Q: What does r²SCAN+rVV10 give for MoCoNiS4 [I-4] (remark: the magnetic order is undecided)?
A: The maximum local moment m_max is 2.05 μ_B, the μ0M is 0.11 T, the unsigned degree of spin polarisation at EF is 61 % and the magnetic energy difference ΔE = E_other − EFM (lowest-energy other order) is 1 meV per magnetic atom.

Q: What does r²SCAN+U give for CuFeNbO6 [P21]?
A: The maximum local moment m_max is 3.97 μ_B, the μ0M is 0.00 T, the unsigned degree of spin polarisation at EF is 0.00 % and the magnetic energy difference ΔE = E_other − EFM (lowest-energy other order) is -52 meV per magnetic atom.

Q: What does DFT (r2SCAN) give for Y2Si [I4/mmm] (remark: the magnetic order is undecided)?
A: The maximum local moment m_max is 0.19 μ_B, the μ0M is 0.01 T and the unsigned degree of spin polarisation at EF is 3 %.

Task: estimate the r²SCAN+U result for VMgBaF6 [C2/c].
Answer: maximum local moment m_max 2.22 μ_B, μ0M 0.00 T and magnetic energy difference ΔE = E_other − EFM (lowest-energy other order) -16 meV per magnetic atom

Q: What does r²SCAN+U+rVV10 give for Fe2O2(OH)2·H2O [P21]?
A: The maximum local moment m_max is 3.94 μ_B, the μ0M is 0.00 T and the magnetic energy difference ΔE = E_other − EFM (lowest-energy other order) is -167 meV per magnetic atom.

Task: estimate the r²SCAN+U result for NiCu3O6 [R-3].
Answer: maximum local moment m_max 1.04 μ_B, μ0M 0.12 T and unsigned degree of spin polarisation at EF 100 %

Task: estimate the DFT (r2SCAN) result for Ir4Mn3Ge [R-3m].
Answer: maximum local moment m_max 3.70 μ_B, μ0M 0.00 T, unsigned degree of spin polarisation at EF 0.00 % and magnetic energy difference ΔE = E_other − EFM (lowest-energy other order) -182 meV per magnetic atom

Task: estimate the DFT (r2SCAN) result for Ca2TiVN4 [P4mm].
Answer: maximum local moment m_max 0.63 μ_B, μ0M 0.00 T and magnetic energy difference ΔE = E_other − EFM (lowest-energy other order) -44 meV per magnetic atom

Task: estimate the DFT (r2SCAN) result for MnCd2O4 [I4/mmm].
Answer: maximum local moment m_max 2.38 μ_B, μ0M 0.00 T and magnetic energy difference ΔE = E_other − EFM (lowest-energy other order) -63 meV per magnetic atom

Task: estimate the r²SCAN+U result for NbCr2O6 [P2/c] (remark: the magnetic order is undecided).
Answer: maximum local moment m_max 2.40 μ_B, μ0M 0.23 T, unsigned degree of spin polarisation at EF 100 % and magnetic energy difference ΔE = E_other − EFM (lowest-energy other order) -2 meV per magnetic atom

Q: What does DFT (r2SCAN) give for IrNi [R-3m] (remark: the magnetic order is undecided)?
A: The maximum local moment m_max is 0.89 μ_B, the μ0M is 0.59 T, the unsigned degree of spin polarisation at EF is 18 % and the magnetic energy difference ΔE = E_other − EFM (lowest-energy other order) is 3 meV per magnetic atom.

Task: estimate the DFT (r2SCAN) result for Cu3GdO3 [R-3c].
Answer: maximum local moment m_max 6.85 μ_B, μ0M 0.00 T and magnetic energy difference ΔE = E_other − EFM (lowest-energy other order) -3 meV per magnetic atom

Task: estimate the DFT (r2SCAN) result for GeIr2O7 [C2221].
Answer: maximum local moment m_max 0.56 μ_B, μ0M 0.00 T, unsigned degree of spin polarisation at EF 0.00 % and magnetic energy difference ΔE = E_other − EFM (lowest-energy other order) -18 meV per magnetic atom

Task: estimate the hybrid DFT (HSE06) result for NiBiO3 [R3] (remark: the magnetic order is undecided).
Answer: maximum local moment m_max 1.64 μ_B, μ0M 0.00 T and magnetic energy difference ΔE = E_other − EFM (lowest-energy other order) -1 meV per magnetic atom
Measurements on NiBiO3 (P-1) find an ordered moment of 1.76 μB (for Ni, 5 K, neutron powder diffraction).

Q: What does DFT (r2SCAN) give for MgHfMn2 [Cm]?
A: The maximum local moment m_max is 3.95 μ_B, the μ0M is 0.00 T and the unsigned degree of spin polarisation at EF is 0.00 %.

Q: What does DFT (r2SCAN) give for Sn2NiCo3 [P3] (remark: the magnetic order is undecided)?
A: The maximum local moment m_max is 1.97 μ_B, the μ0M is 0.69 T, the unsigned degree of spin polarisation at EF is 49 % and the magnetic energy difference ΔE = E_other − EFM (lowest-energy other order) is 0.0 meV per magnetic atom.

Task: estimate the DFT (r2SCAN) result for Co2GeS4 [I-42m].
Answer: maximum local moment m_max 2.20 μ_B, μ0M 0.00 T and magnetic energy difference ΔE = E_other − EFM (lowest-energy other order) -141 meV per magnetic atom

Task: estimate the r²SCAN+U result for VMgO2 [C2/m].
Answer: maximum local moment m_max 2.17 μ_B, μ0M 0.00 T and magnetic energy difference ΔE = E_other − EFM (lowest-energy other order) -237 meV per magnetic atom

Task: estimate the DFT (r2SCAN) result for Ti2ZrSi [P4/mmm] (remark: the magnetic order is undecided).
Answer: maximum local moment m_max 0.71 μ_B, μ0M 0.03 T and unsigned degree of spin polarisation at EF 1 %

Task: estimate the r²SCAN+rVV10 result for AlMn3As3 [P42/mnm].
Answer: maximum local moment m_max 4.01 μ_B, μ0M 0.00 T and magnetic energy difference ΔE = E_other − EFM (lowest-energy other order) -410 meV per magnetic atom

Task: estimate the DFT (r2SCAN) result for Mn3TiN3 [Pmmm].
Answer: maximum local moment m_max 3.29 μ_B, μ0M 0.00 T, unsigned degree of spin polarisation at EF 0.00 % and magnetic energy difference ΔE = E_other − EFM (lowest-energy other order) -112 meV per magnetic atom

Task: estimate the r²SCAN+U+rVV10 result for CoSn2O2F3 [Pc].
Answer: maximum local moment m_max 2.61 μ_B, μ0M 0.00 T and magnetic energy difference ΔE = E_other − EFM (lowest-energy other order) -7 meV per magnetic atom

Q: What does DFT (r2SCAN) give for Th2CrN3 [Immm]?
A: The maximum local moment m_max is 2.22 μ_B, the μ0M is 0.00 T, the unsigned degree of spin polarisation at EF is 0.00 % and the magnetic energy difference ΔE = E_other − EFM (lowest-energy other order) is -269 meV per magnetic atom.

Task: estimate the DFT (r2SCAN) result for Fe2P3O10Cl [Pc].
Answer: maximum local moment m_max 3.88 μ_B, μ0M 0.00 T and magnetic energy difference ΔE = E_other − EFM (lowest-energy other order) -27 meV per magnetic atom

Q: What does DFT (r2SCAN) give for VSb2O4 [P42/mbc]?
A: The maximum local moment m_max is 1.79 μ_B, the μ0M is 0.00 T, the unsigned degree of spin polarisation at EF is 0.00 % and the magnetic energy difference ΔE = E_other − EFM (lowest-energy other order) is -20 meV per magnetic atom.

Task: estimate the r²SCAN+rVV10 result for Mo2S5 [Cmcm].
Answer: maximum local moment m_max 0.61 μ_B, μ0M 0.00 T, unsigned degree of spin polarisation at EF 0.00 % and magnetic energy difference ΔE = E_other − EFM (lowest-energy other order) -26 meV per magnetic atom

Task: estimate the r²SCAN+rVV10 result for CuBa4N3 [P2/m].
Answer: maximum local moment m_max 0.23 μ_B, μ0M 0.00 T, unsigned degree of spin polarisation at EF 40 % and magnetic energy difference ΔE = E_other − EFM (lowest-energy other order) -50 meV per magnetic atom

Task: estimate the DFT (r2SCAN) result for Tc4Sr3O12 [Im-3m].
Answer: maximum local moment m_max 1.09 μ_B, μ0M 0.00 T, unsigned degree of spin polarisation at EF 0.00 % and magnetic energy difference ΔE = E_other − EFM (lowest-energy other order) -263 meV per magnetic atom

Task: estimate the DFT (r2SCAN) result for Bh PtCo [P-6m2].
Answer: maximum local moment m_max 2.15 μ_B, μ0M 1.03 T, unsigned degree of spin polarisation at EF 64 % and magnetic energy difference ΔE = E_other − EFM (lowest-energy other order) 172 meV per magnetic atom
Experiment gives PtCo (L1_0, P4/mmm) a saturation magnetisation of 0.99 T (298 K). Experiment gives PtCo (P4/mmm) an ordered moment of 1.7 μB (for Co, on a powder).

Task: estimate the DFT (r2SCAN) result for Rh3Fe2Nb [P4/mmm] (remark: the magnetic order is undecided).
Answer: maximum local moment m_max 3.12 μ_B, μ0M 0.80 T, unsigned degree of spin polarisation at EF 29 % and magnetic energy difference ΔE = E_other − EFM (lowest-energy other order) 0.0 meV per magnetic atom

Task: estimate the DFT (r2SCAN) result for SnAg6Co [Pmmn] (remark: the magnetic order is undecided).
Answer: maximum local moment m_max 2.21 μ_B, μ0M 0.16 T, unsigned degree of spin polarisation at EF 10 % and magnetic energy difference ΔE = E_other − EFM (lowest-energy other order) 1 meV per magnetic atom

Q: What does r²SCAN+U give for WNiSiO6 [P2]?
A: The maximum local moment m_max is 1.71 μ_B, the μ0M is 0.00 T and the magnetic energy difference ΔE = E_other − EFM (lowest-energy other order) is -3 meV per magnetic atom.